DFT results

Task: estimate the hybrid DFT (HSE06) result for Np3MgRb3S8 (C2/m).
Answer: calculated E_g 0.91 eV

Q: What does r2SCAN shifted to the HSE06 gap give for GaNa2F5 (Cmcm)?
A: The n_∞ is 1.33, the high-frequency dielectric constant is 1.78, the refractive index at 589 nm is 1.34, the long-wavelength birefringence is 0.007, the birefringence Δn at 589 nm is 0.007 and the Abbe value is 97.

Q: What does DFT (r2SCAN) give for Sn3AlZr5 (P63/mcm)?
A: The reflectance (λ = 450 nm) is 44 %, the reflectance (λ = 550 nm) is 49 %, the reflectance (λ = 633 nm) is 51 % and the reflectance (λ = 650 nm) is 50 %.

Task: estimate the DFT (r2SCAN) result for Au14MgGe (Amm2).
Answer: Au 5d PDOS per atom integrated over occupied states 9.8, mean energy of the filled gold 5d states measured from the Fermi level -4.34 eV, Ge 4s PDOS per atom integrated over occupied states 1.8, mean energy of the filled germanium 4s states measured from the Fermi level -8.23 eV, Ge 4p PDOS per atom integrated over occupied states 3.1 and mean energy of the filled germanium 4p states measured from the Fermi level -3.98 eV

Task: estimate the r2SCAN+rVV10 result for C14H18N4O4 (P21/c).
Answer: m_e* (DOS) 11 m_0, effective DOS N_c (T = 300 K) 9e+20 cm⁻³, CB1–CB2 separation 0.00 eV, m_h 9.1 m_0, m_h* (DOS) 13 m_0 and effective density of states for holes at T = 300 K 1.2e+21 cm⁻³

Task: estimate the r2SCAN+rVV10 shifted to the HSE06 gap result for MnCd2MgTe4 (Pmm2).
Answer: n_∞ 2.53, high-frequency dielectric constant 6.40, refractive index at 589 nm 2.80, long-wavelength birefringence 0.011, birefringence Δn at 589 nm 0.015 and direct optical absorption onset E_onset at 1 μm⁻¹ 2.41 eV

Q: What does DFT (r2SCAN) give for Al7C3N3 (P63mc)?
A: The DOS at E_F is 0.097 per eV per atom.

Task: estimate the DFT (r2SCAN) result for In2Pt3As (Cmcm).
Answer: Pt 5d PDOS per atom integrated over occupied states 8.9, mean energy of the filled platinum 5d states measured from the Fermi level -3.66 eV, In 5s PDOS per atom integrated over occupied states 1.2, mean energy of the filled indium 5s states measured from the Fermi level -6.01 eV, In 5p PDOS per atom integrated over occupied states 1.9 and mean energy of the filled indium 5p states measured from the Fermi level -3.97 eV

Task: estimate the r2SCAN+U result for PbVWO6 (C2).
Answer: m_e* (DOS) 4.1 m_0, effective DOS N_c (T = 300 K) 2.1e+20 cm⁻³, gap to the next-higher conduction band in the same spin channel 0.17 eV, energy separation to the opposite-spin conduction band minimum 0.63 eV, m_h 3.5 m_0 and m_h* (DOS) 2.9 m_0

Q: What does r2SCAN+rVV10 give for NiNb2Se4S2 (C2/m)?
A: The ε_2^inter(0.5 eV) is 9.0, the ε_2^inter(0.75 eV) is 5.8, the ε_2^inter(1 eV) is 4.6, the ε_2^inter(1.25 eV) is 8.0, the ε_2^inter(1.5 eV) is 6.6 and the ε_2^inter(2 eV) is 9.6.

Q: What does r2SCAN+rVV10 give for L10 AgSbTe2 (remark: metallic, and in good metals electrons carry most of the heat)?
A: The Pugh's ductility index (B/G) is 2.61, the longitudinal sound velocity is 3.54 km s⁻¹, the transverse speed of sound is 1.78 km s⁻¹, the average speed of sound is 2.00 km s⁻¹, the characteristic Debye temperature Θ is 196 K and the glass limit of κ_lat is 0.43 W/m·K.
In the lab, AgSbTe2 (alloy, Fm-3m) shows a longitudinal speed of sound of 2.758 km/s (97% dense, ultrasonic pulse-echo), a transverse speed of sound of 1.629 km/s (97% dense, ultrasonic pulse-echo) and a mean speed of sound of 1.804 km/s (97% dense, Debye average of ultrasonic longitudinal and transverse speeds).

Task: estimate the DFT (r2SCAN) result for AlCu2Pd5 (Pbam).
Answer: free-carrier plasma frequency 4.40 eV, rms electron group velocity at E_F 6.50 ×10⁵ m/s, λ × ρ_0 17.5 ×10⁻¹⁶ Ω m², ħω_p,min 4.07 eV, largest principal value of ω_p 4.98 eV and ρλ along the most favorable axis 13.5 ×10⁻¹⁶ Ω m²